DFT results

1. Ga₂Ru₂Sc in P4/mbm, neutral scandium on the ruthenium site, cell size N_atoms = 30: r2SCAN meta-GGA density of states within about 0.4 eV of the Fermi energy 0.478 states/eV per atom
2. Ag₄ScY in P4/mmm, hafnium dopant on an yttrium site, substitution level 1/4: r2SCAN+SOC density of states within about 0.4 eV of the Fermi energy 0.379 states/eV per atom
3. P₆Pd₅PtSr₄ in Immm, neutral phosphorus self-interstitial, cell size N_atoms = 32: optB88-vdW density of states within about 0.4 eV of the Fermi energy 0.343 states/eV per atom
4. NiSiZr in I4/mmm: r2SCAN+rVV10 density of states within about 0.2 eV of the Fermi energy 0.641 states/eV per atom
5. GaHf₂SiZr₂ in C2: HSE06 hybrid DFT computed band gap Eg 0.00 eV
6. AgPtY, thin (010)-oriented layer, roughly 14 angstroms thick, using the ordered phase's crystallographic axes: GGA-PBEsol workfunction 2.67 eV
7. Br₃ClO₂Os₂ in C2: DFT-LDA formation energy referenced to the Immm phases of OsOCl₂ and OsOBr₂ 4.222 meV atom⁻¹
8. Cu₂Pd₃V, thin (101)-oriented layer, ~13 Å thick ({301} of the parent tetragonal lattice), outermost Cu replaced by Ag: HSE06 hybrid DFT computed band gap Eg 0.00 eV
9. zinc-blende ZnS in F-43m, Rh substituting for Zn, 6.25% Rh: HISS computed widest gap in the density of states around EF 2.836 eV, computed HOMO-LUMO energy gap ΔEHL 2.836 eV, total spin moment per cell 3 μB, largest atomic spin magnetic moment 1.996 μB; vs expt.: undoped ZnS (sphalerite, F-43m): band gap = 3.7 eV (0 K)
10. L12 FePd₃, aluminum dopant on an iron site, substitution level 1/8: PET-OMat-S (machine-learned potential) ΔE_sub -2.04 eV
11. Ba₂IrO₆ in P6₃mc: HSE06 hybrid DFT density of states within about 0.4 eV of the Fermi energy 0.498 states/eV per atom
12. Fr₄IrO₄ in C2/m, neutral vacant francium site (6-fold site), relative to the pure elements, supercell of 36 atoms: r2SCAN meta-GGA (remark: not the ground state) formation energy E_f 1.89 eV
13. Ni₆W₇(101̄1) surface in R3̄m, 4.1 Å thick: vdW-DF3-opt1 (remark: doubtful: it includes the strain energy of another functional's geometry) specific surface energy 3.31 J m-2
14. CaPt4Ga6 in P-6m2, Si substituting for Ga (5-fold site), 1 in 18: r2SCAN meta-GGA density of states within about 0.4 eV of the Fermi energy 0.337 states/eV per atom
15. CuGe₂Mg₃Sc₃(101̄0) surface in P6̄2m, 12.1 Å thick: GGA-PBEsol density of states within about 0.2 eV of the Fermi energy 0.542 states/eV per atom
16. HfSe₆Sn₂, scandium dopant on a hafnium site in a sheet, substitution level 1/4: GAM workfunction 6.14 eV
17. AsGa₄PSb₂ in Pmm2, neutral arsenic on the gallium site (next to 2 P and 2 Sb), relative to the pure elements, supercell of 32 atoms: r2SCAN meta-GGA formation energy E_f 1.63 eV
18. GeTh₂(101) surface in I4/mcm, 6.9 Å thick: GGA-PBEsol specific surface energy 1.44 J m-2
19. Cr₂W in Fd3̄m, titanium dopant on a chromium site, substitution level 1/16: HSE06 hybrid DFT density of states within about 0.4 eV of the Fermi energy 0.796 states/eV per atom
20. Al₂Ga₂MgO₈Zn in Imm2, neutral gallium on the aluminum site, cell size N_atoms = 28: PBE0 computed widest gap in the density of states around EF 6.035 eV, computed HOMO-LUMO energy gap ΔEHL 6.035 eV
21. FeVO₄ (iron orthovanadate) in I4̄m2: PBEsol+SOC largest atomic spin magnetic moment 3.708 μB, maximum absolute site-resolved orbital moment m_orb 0.016 μB; vs expt.: FeVO4 (P-1): ordered moment = 4.51 μB (for Fe, the largest of three sites, along the ellipse's major axis, at 2 K, by neutron diffraction)
22. InSbTe₃ in Cm: DFT-LDA density of states within about 0.4 eV of the Fermi energy 0.254 states/eV per atom
23. GaMn₂V(110) surface in Fm3̄m, 6.1 Å thick: PBEsol+DMFT computed band gap Eg 0.00 eV
24. tetragonal trilead tetraoxide, phosphorus dopant on a lead site (3-fold site), substitution level 1/12: HSE06 hybrid DFT ΔE_sub -0.69 eV
25. AgIrMoW in Pmma: PET-OMat-S (machine-learned potential) B0 243 GPa
26. Al₈As₅Sb₃ in P1, tin dopant on an antimony site (site 3 of 3), substitution level 1/6: r2SCAN meta-GGA (remark: doubtful) computed widest gap in the density of states around EF 0.623 eV
27. Hf₃S₉TeZr₂ in Cm: HSE06+D3 computed band gap Eg 0.75 eV
28. Rh₃W in P6₃/mmc: vdW-DF3-opt1 density of states within about 0.4 eV of the Fermi energy 0.719 states/eV per atom
29. HfRh₂Zn in Fm3̄m, platinum dopant on a rhodium site, substitution level 1/16: GGA-PBEsol density of states within about 0.4 eV of the Fermi energy 0.358 states/eV per atom
30. YbNi2Si2 in I4/mmm, (100) surface, 7.8 Å film: HSE06 hybrid DFT (remark: doubtful) density of states within about 0.2 eV of the Fermi energy 0.341 states/eV per atom
31. ZrGeO4 in I41/amd, (110) surface, 4.7 Å film: r2SCAN meta-GGA valence band maximum below the vacuum level 8.04 eV
32. GePdTi in P6̄2m: TASK density of states within about 0.4 eV of the Fermi energy 0.515 states/eV per atom